DFT results

ZnIn2Se4 (space group I-4) (+2.25% biaxial strain in the (001) plane) was studied in DFT-r2SCAN, where its energy relative to the unstrained cell equals 4.163 meV/atom and its mean in-plane stress, positive in tension equals 1.040 GPa. Within PBE+D4, Cs₂LiSbI₆ (space group Fm3̄m, cubic) (remark: doubtful) is found to have a hole mass (harmonic mean over directions) of 0.972 m_e. Within PET-OMAD-S (machine-learned potential), 4H-ZnS (space group P63mc) (started as P63mc) is found to have an energy relative to the R3m structure of 0.24 meV/atom. ordered Zr₀.₅Ti₀.₅SnS₄ (space group C2/m, monoclinic) ((001) in-plane biaxial strain of -1.2%) was studied in GW (G₀W₀@PBE), where its theoretical smallest direct gap equals 0.841 eV. zinc blende Si₀.₅Ge₀.₅ (space group F4̄3m, cubic) was studied in DFT-r2SCAN, where its formation energy equals 0.01 eV/atom. wurtzite ZnTe (space group P63mc) was studied in Stillinger-Weber (force field), where its shear modulus (Hill average) equals 20.11 GPa, its Young's modulus (Hill average) equals 53.34 GPa, its elastic constant C11 equals 79.44 GPa, its elastic constant C12 equals 38.51 GPa, its elastic constant C13 equals 35.96 GPa and its elastic constant C33 equals 81.79 GPa. Experimentally, ZnTe (F-43m) has a shear modulus of 23.5 GPa and a Young's modulus of 61.1 GPa. Within DFT-PBE, TmSmNi₁₇ (space group R3m, rhombohedral) is found to have a volume of 12.5 Å³/atom. Within DFT-r2SCAN, LiOsO₃ (lithium osmate) (space group R3̄c, rhombohedral) ((0001) in-plane biaxial strain of +3%) is found to have a volume of 10.0 Å³/atom. Within mBJ, LiMnAsO4 (space group I-4) (+1.6% uniaxial strain along [001]) is found to have a mean electron effective mass of 0.65 m_e. YAlInN3 (space group P3m1) was studied in r2SCAN+rVV10, where its bulk modulus equals 199 GPa. Al4Te2SeS (space group P3m1) was studied in HSE06@PBE, where its theoretical band gap equals 1.50 eV. Within DFT-PBEsol, MnP-type nickel monosilicide (space group Pnma, orthorhombic) is found to have a lattice constant a of 5.146 Å, a lattice constant b of 3.321 Å, a lattice constant c of 5.560 Å, a density of 6.065 g/cm³ and a mean distance to the nearest neighbour of 2.269 Å. Experiment gives it a = 5.182, b = 3.334, c = 5.619 Å (powder X-ray diffraction, on the paper's own axes) and a density of 5.92 g/cm³. Within PBE+D3(BJ), 2H-WSe2 (space group P63/mmc) (+4.5% biaxial strain in the (0001) plane) is found to have a lowest optical phonon at the zone centre (negative if imaginary) of 24.25 cm⁻¹. Within PBE+U, Gd₅Ni₉As₄P₃ (space group P6̄, hexagonal) is found to have a largest spin moment on one atom of 6.900 μB. Au₂PdIn₃Sn₆ (space group Cm, monoclinic) was studied in DFT-PBE, where its density of states within about 0.4 eV of the Fermi level equals 0.453 states/eV per atom. Within DFT-r2SCAN, ordered In₀.₅Al₀.₅Sb (space group P4̄m2, tetragonal) ((001) in-plane biaxial strain of -1.5%) is found to have an energy relative to the unstrained cell of 3.470 meV/atom and a mean in-plane stress, positive in tension of -1.175 GPa. Hf₃Nb₃Al₆C₁₀ (space group P3̄m1, trigonal) was studied in SevenNet-l3i5 (machine-learned potential), where its formation energy equals -0.50 eV/atom. MgCdZnO3 (space group Cm) (+3% uniaxial strain along [001]) was studied in DFT (LDA), where its theoretical band gap equals 0.69 eV. Pb₃ZnTe₄ (space group R3̄m, rhombohedral) was studied in GFN1-xTB (tight binding), where its lowest optical phonon at the zone centre (negative if imaginary) equals 53.90 cm⁻¹. Within DFT-PBE, HfNbTiO₆ (space group Imm2, orthorhombic) is found to have a volume of 10.3 Å³/atom. Cu2ZrWO6 (space group R-3) was studied in DFT-PBEsol, where its mean electron effective mass equals 0.53 m_e. SrBa₂F₆ (space group P3̄m1, trigonal) was studied in revPBE+D3(BJ), where its volume equals 19.5 Å³/atom. α-cristobalite silicon dioxide (pressurized to 4 GPa) was studied in HSE06@PBE, where its theoretical band gap equals 7.75 eV. When SiO2 (phase not stated) at ambient pressure is measured, the band gap is 9.0 eV (indirect). A sheet of BiSbSeTe2 was studied in DFT-r2SCAN (remark: doubtful: it includes the strain energy of another functional's geometry), where its formation energy equals -0.24 eV/atom. Within DFT-PBE, Ru₂PtNi (space group C2/m, monoclinic) is found to have a density of states within about 0.2 eV of the Fermi level of 1.497 states/eV per atom and a mean Fermi velocity of 2.993 10⁵ m/s. ilmenite-type SnMnO₃ (pressurized to 5 GPa) was studied in PBEsol+U, where its largest spin moment on one atom equals 4.579 μB. Within PET-OMat-S (machine-learned potential), Hf₂ZrMoN₄ (space group P3m1, trigonal) ((0001) in-plane biaxial strain of +2%) is found to have a volume of 12.1 Å³/atom. Pb₃ZrO₅ (space group I4/mcm, tetragonal) was studied in DFT (LDA), where its volume equals 15.5 Å³/atom. CoNi7Ge4Si4 (space group Pm) (-1% biaxial strain in the (010) plane) was studied in DFT-r2SCAN, where its lattice constant a equals 5.129 Å, its lattice constant b equals 3.416 Å, its lattice constant c equals 11.36 Å, its density equals 7.283 g/cm³, its mean distance to the nearest neighbour equals 2.285 Å and its shortest distance from Si to its first shell of neighbours equals 2.236 Å. Pb₃Ti₂SnO₉ (space group Pm, monoclinic) was studied in LDA+U, where its theoretical smallest direct gap equals 1.961 eV. ZnSn₅O₆ (space group P4mm, tetragonal) was studied in vdW-DF-C09, where its formation energy equals -1.47 eV/atom. Within DFT-HSE06, a sheet of ZrS₂ (zirconium(IV) sulfide) (+4% uniaxial strain along the shortest lattice vector, other dimensions fixed) is found to have a theoretical smallest direct gap of 2.417 eV.